compound; symmetry; method; B_0 [GPa]; experimental value
cesium silver chloride (CsAg6Cl12); R-3, No. 148; r²SCAN+rVV10; 25; -
silver mercury tin telluride (Ag2HgSnTe4); I-42m, No. 121; DFT-r2SCAN; 41; -
barium strontium tantalum oxide (BaSrTa2O7); Immm, No. 71; DFT-r2SCAN; 132; -
sodalite-type Sr4Al6O12Se; -; r²SCAN+rVV10; 89; -
LaYO3; P3m1; DFT-r2SCAN; 132; -
Bi2CdO2Se2; P42/nmc; r²SCAN+rVV10; 79; -
MoSi2-type OsAl2; -; DFT-r2SCAN; 206; -
Heusler Co2MnGa; -; DFT-r2SCAN; 192; -
HfOS; P213; DFT-r2SCAN; 151; -
ScTi2Sn; Cmcm; DFT-r2SCAN; 93; -
ordered Ba1.5Sr1.5SbN; P63/mmc, No. 194; r²SCAN+rVV10; 41; -
Li-Ni-Zn compound LiNi4Zn8; I4/mmm, No. 139; DFT-r2SCAN; 106; -
L21 Ru2VGa; -; DFT-r2SCAN; 261; -
titanium niobium carbide (TiNb3C4); R-3m, No. 166; DFT-r2SCAN; 299; -
titanium tin oxide (Ti2SnO6); P-31m, No. 162; r²SCAN+rVV10; 227; -
indium vanadium oxide (In2VO5); Pna21, No. 33; r²SCAN+U; 185; -
zirconium zinc nitride (Zr4Zn2N); Fd-3m, No. 227; DFT-r2SCAN; 136; -
iron platinum oxide (FePtO4); Cmmm, No. 65; r²SCAN+U; 200; -
dolomite calcium magnesium carbonate; R-3, No. 148; r²SCAN+rVV10; 103; bulk modulus 94.8 GPa (trigonal, 298 K, adiabatic, Hill average from measured single-crystal stiffnesses, ultrasonic pulse)
Ag2ZnSiSeS3; Cm, No. 8; r²SCAN+rVV10; 69; -
Mo-Cr-Ir compound Mo2CrIr5; Amm2, No. 38; DFT-r2SCAN; 317; -
AgGa3As2Se2; P-4m2, No. 115; r²SCAN+rVV10; 67; -
silver vanadium oxide (AgV2O6); P-1, No. 2; r²SCAN+U; 100; -
sodium zinc tin oxide (Na2ZnSnO4); Pc, No. 7; DFT-r2SCAN; 69; -
α-WB; I41/amd; DFT (LDA); 376; bulk modulus 381 GPa (powder, radial X-ray diffraction in a diamond anvil cell to 36 GPa)
ZrRh; Cmcm; DFT-r2SCAN; 173; -
Zr6AlO; R-3; DFT-r2SCAN; 114; -
CaMnSi; P4/nmm; DFT-r2SCAN; 58; -
lead tin sulfide (PbSnS2); Pmc21, No. 26; r²SCAN+rVV10; 37; -
Ba2LaCu2NbO8; I4/mcm, No. 140; r²SCAN+U; 135; -
strontium titanium oxide (Sr3TiO5); I4/mcm, No. 140; DFT-r2SCAN; 84; -
cadmium manganese aluminum sulfide (CdMnAl4S8); P-4, No. 81; r²SCAN+rVV10; 46; -